DFT results

| crystal | space group | theory | result | measured |
|---|---|---|---|---|
| Ca3Pt2Si4 | C2/m, no. 12 | r2SCAN | real permittivity ε′ at 633 nm 1.0; imaginary part of the relative permittivity at 633 nm 13 | - |
| K2AgCuBr5 | Cmc21, no. 36 | r2SCAN+U+rVV10 | magnetic moment per atom 0.00 Bohr magnetons per atom | - |
| TlNpNbO6 | P-31c, no. 163 | r2SCAN | local magnetic moment on Np 1.02 Bohr magnetons; local magnetic moment on O -0.04 Bohr magnetons | - |
| Ti3Fe8Pt | P3m1, no. 156 | r2SCAN + spin-orbit coupling | Pt orbital moment for magnetization along the c axis 0.110 Bohr magnetons; Pt orbital magnetic moment (spin quantization axis along a) 0.123 Bohr magnetons | - |
| LaAu2GaAl | P4/nmm | r2SCAN | σ_abs/V for a small spherical nanoparticle in water at λ = 400–700 nm 22 μm²/μm³; σ_abs/V for a small spherical nanoparticle in water at λ = 700–1350 nm 6.5 μm²/μm³ | - |
| YPd8Pt4 | I4/mmm, no. 139 | r2SCAN | plasma frequency 3.99 eV; root-mean-square Fermi velocity 3.13 ×10⁵ m/s; figure of merit ρ_0λ 11.2 ×10⁻¹⁶ Ω m²; ħω_p,min 3.48 eV; max. plasma freq. 4.85 eV; ρ_0λ along the best axis 7.69 ×10⁻¹⁶ Ω m² | - |
| CdScNpO6 | P-31c, no. 163 | r2SCAN shifted to the HSE06 gap + spin-orbit coupling | calculated optical absorption onset relative to E_g 0.08 eV; direct-transition absorption onset at α = 10 × 10⁴ cm⁻¹ 3.86 eV; α_dir(589 nm) 0.00 per μm; maximum theoretical PV efficiency for a 0.5-micrometer-thick absorber (direct absorption only) 7.9 % | - |
| Ti4Ta2Ga3C3 | C2/c, no. 15 | r2SCAN | formation energy per atom -0.80 eV atom⁻¹ | - |
| CoIr4Ga3 | I4/mmm, no. 139 | r2SCAN | formation energy per atom -0.34 eV atom⁻¹ | - |
| La5Rh3Ga2 | I213, no. 199 | r2SCAN | formation energy per atom -0.77 eV atom⁻¹ | - |
| MnSiF6 | P21/c | r2SCAN+U | effective mass of electrons 0.59 m₀ | - |
| FeCo3Ga2 | P-3m1, no. 164 | r2SCAN | Fe 3d contribution to N(E_F) in states per eV per Fe atom 0.11; Co 3d contribution to N(E_F) in states per eV per Co atom 0.32; Ga 4s contribution to N(E_F) in states per eV per Ga atom 0.017; Ga 4p contribution to N(E_F) in states per eV per Ga atom 0.15 | - |
| Ba3Ag4Bi4 | Immm | r2SCAN+rVV10 | average QTAIM charge of Ba 1.25 e; average QTAIM charge of Ag -0.22 e; average QTAIM charge of Bi -0.72 e | - |
| YRhZn4 | F-43m | r2SCAN | volume 15.4 Å^3/atom | - |
| RuP2O7 | P-1, no. 2 | r2SCAN | elastic constant C44 78.0 GPa; elastic constant C55 65.9 GPa; elastic constant C66 41.3 GPa; elastic constant C14 9.7 GPa; elastic constant C15 17.8 GPa; elastic constant C16 -29.2 GPa | - |
| MnTi3Sn2(PO4)6 | R3, no. 146 | r2SCAN+U | Sn 5p electron count per atom (filled states) 0.9; band center ε_5p − E_VBM of occupied Sn states -4.00 eV; P 3p electron count per atom (filled states) 1.0; band center ε_3p − E_VBM of occupied P states -6.46 eV; O 2p electron count per atom (filled states) 5.0; band center ε_2p − E_VBM of occupied O states -4.25 eV | - |
| HgSn2Bi2 | I4/mmm | r2SCAN+rVV10 | Fermi-level DOS including spin-orbit effects 0.35 per eV per atom | - |
| Y3Al2 | P4/mbm, no. 127 | r2SCAN | formation energy per atom -0.37 eV atom⁻¹ | Y3Al2 (P42/mnm): formation enthalpy -234.4 kJ/mol, or -0.4859 eV/atom (Calvet calorimetry) |
| BaP3 | C2/m, no. 12 | r2SCAN+rVV10 | shortest P–P distance 2.19 Å; first-neighbor distance r(Ba–P) 3.21 Å | - |
| Mn3PS8 | R-3m | r2SCAN+rVV10 | effective mass of holes in the a–b plane 0.92 m₀ | - |
| HfZn2Ga5 | C2/m, no. 12 | r2SCAN | formation energy per atom -0.14 eV atom⁻¹ | - |
| CuCoTeO6 | Pc, no. 7 | r2SCAN+U | energy separation to the next valence band of the same spin 0.00 eV | - |
| Sr2SnSi | Amm2 | r2SCAN | K_0 41 GPa | - |
| BaNd2PdO5 | P4/mbm, no. 127 | r2SCAN | mean Bader atomic volume of barium 23.2 Å^3; mean Bader atomic volume of neodymium 15.6 Å^3; mean Bader atomic volume of palladium 16.6 Å^3; mean Bader atomic volume of oxygen 12.9 Å^3 | - |
| TiCuZn6 | P4/mmm | r2SCAN | average QTAIM charge of Ti 1.19 e; average QTAIM charge of Cu -0.22 e; average QTAIM charge of Zn -0.16 e | - |
| Mg2MoRu | P4mm, no. 99 | r2SCAN | σ_abs/V for a small spherical nanoparticle in water at λ = 400–700 nm 8.8 μm²/μm³; σ_abs/V for a small spherical nanoparticle in water at λ = 700–1350 nm 3.5 μm²/μm³ | - |
| CaZnSbF | P4/nmm | r2SCAN | calculated smallest direct band-gap energy E_g,dir 0.57 eV; calculated energy gap including spin-orbit interaction 0.37 eV | - |
| Cs3NaMo2S8 | P-3m1, no. 164 | r2SCAN+rVV10 | energy separation between the two highest valence bands 0.02 eV | - |
| Y2FeCrO6 | P21/c, no. 14 | r2SCAN+U shifted to the HSE06 gap | direct-transition absorption onset at α = 1 × 10⁴ cm⁻¹ 3.27 eV; calculated optical absorption onset relative to E_g 0.18 eV; direct-transition absorption onset at α = 10 × 10⁴ cm⁻¹ 3.50 eV; α_dir(589 nm) 0.00 per μm; maximum theoretical PV efficiency for a 0.5-micrometer-thick absorber (direct absorption only) 2.4 % | - |
| AuAsO3 | C2/m, no. 12 | r2SCAN | elastic constant C44 11.4 GPa; elastic constant C55 25.6 GPa; elastic constant C66 57.2 GPa; elastic constant C15 6.3 GPa; elastic constant C25 1.1 GPa; elastic constant C35 28.1 GPa | - |
| ErW(CN)8·4H2O | P4/nmm | r2SCAN+rVV10 | volume 13.8 Å^3/atom | - |
| YTe2 | C2/m | r2SCAN+rVV10 | Fermi-level DOS including spin-orbit effects 0.09 per eV per atom | - |